DFT results

CoSbO₄ in #119, -0.8% biaxial strain in the (100) plane by GGA-PBE → c lattice constant 9.265 Å, mass density 5.735 g/cm3, average nearest-neighbor distance ⟨dNN⟩ 1.935 Å, shortest center-to-vertex distance in the Co coordination polyhedron 1.889 Å, longest Co–X distance (X = first-shell neighbor) 1.993 Å, (100) out-of-plane strain 0.357 %
Ni₃Ga in #225 by GGA-PBEsol (remark: doubtful: the cell is unstable against strain in DFT) → second-order elastic constant C11 177.3 GPa, second-order elastic constant C12 219.0 GPa, second-order elastic constant C44 143.0 GPa
α-Cr₂O₃, -2% biaxial strain in the (10-10) plane by GGA-PBEsol → volume per atom 9.2 Å3/atom [lab value: unstrained Cr2O3 (R-3c): volume 9.66 Å³/atom (diffraction)]
Fe₃Co₄Pt in #65, +2.4% uniaxial strain along [001] by MACE-MPA-0 (machine-learned potential) → volume per atom 12.3 Å3/atom